{"formula": "CoCuAl2", "sg": "P4/mmm", "case": "neutral Al-on-Cu antisite defect, 32-atom cell", "xc": "GGA-PBE", "remark": "doubtful", "net spin moment of the cell [μB]": 3.542}
{"formula": "FeAsS", "sg": "P21/c", "xc": "DFT-LDA", "lattice constant a [Å]": 5.621, "lattice constant b [Å]": 5.550, "lattice constant c [Å]": 5.644, "density [g/cm³]": 6.635, "mean distance to the nearest neighbour [Å]": 2.208, "β of the conventional cell [°]": 112.2, "expt.": "a = 5.761, b = 5.684, c = 5.767 Å (single crystal, 298 K, single-crystal X-ray diffraction, on the paper's own axes), density = 6.1 g/cm³ (arsenopyrite, specific gravity)"}
{"formula": "WO3", "sg": "Pm-3m", "case": "neutral H interstitial, 32-atom cell", "xc": "GGA-PBE", "largest shift of a host atom [Å]": 0.005}
{"formula": "NbS2", "sg": "R-3m", "case": "2D sheet, 1 layer", "xc": "PBE+D3(BJ)", "density of states within about 0.2 eV of the Fermi level [states/eV per atom]": 0.600}
{"formula": "ordered WGe0.5Si1.5", "sg": "Amm2", "case": "(010) facet, 4.6 Å film", "xc": "r²SCAN", "work function [eV]": 4.55}
{"formula": "B2 AlFe", "case": "(110) facet, 6.0 Å film", "xc": "DFT-LDA", "net moment [μB/atom]": 0.71}
{"formula": "Al6GaBP8", "sg": "I-4m2", "xc": "GGA-PBEsol", "lattice constant a [Å]": 7.574, "lattice constant c [Å]": 10.71}
{"formula": "Co10Ag3Pd", "sg": "Pm", "xc": "DFT-LDA", "density of states within about 0.4 eV of the Fermi level [states/eV per atom]": 1.051, "spin polarisation near the Fermi level [%]": -64.76, "largest spin moment on one atom [μB]": 1.694}
{"formula": "VOF", "sg": "R-3m", "case": "Pb substituting for V, 1 in 8", "xc": "GGA-PBEsol", "net spin moment of the cell [μB]": 13, "largest spin moment on one atom [μB]": 1.868}
{"formula": "ferroelectric LiTaO3", "sg": "R3c", "case": "neutral interstitial Li, 40-atom cell, from the pure elements", "xc": "SCAN", "remark": "doubtful: it includes the strain energy of another functional's geometry", "defect formation energy [eV]": -0.09}
{"formula": "ordered LaNi2Si0.5Ge1.5", "sg": "Amm2", "xc": "LAK", "remark": "doubtful: it includes the strain energy of another functional's geometry", "energy of formation [eV/atom]": -0.62}
{"formula": "WNb2", "sg": "P-3m1", "case": "neutral H interstitial, under +1% of biaxial strain in the (0001) plane ({111} on the underlying cubic axes), 27-atom cell, W-rich", "xc": "r²SCAN", "remark": "doubtful: it includes the strain energy of another functional's geometry", "defect formation energy [eV]": -0.27}